How well do first-principles methods describe NaBaScSi2O7 (P21/m)?

### Volume
| source | value | notes |
|---|---|---|
| experiment | 13.35 Å³/atom | diffraction |
| r2SCAN | 13.36 Å³/atom | calculated |
| r²SCAN+rVV10 | 13.21 Å³/atom | calculated |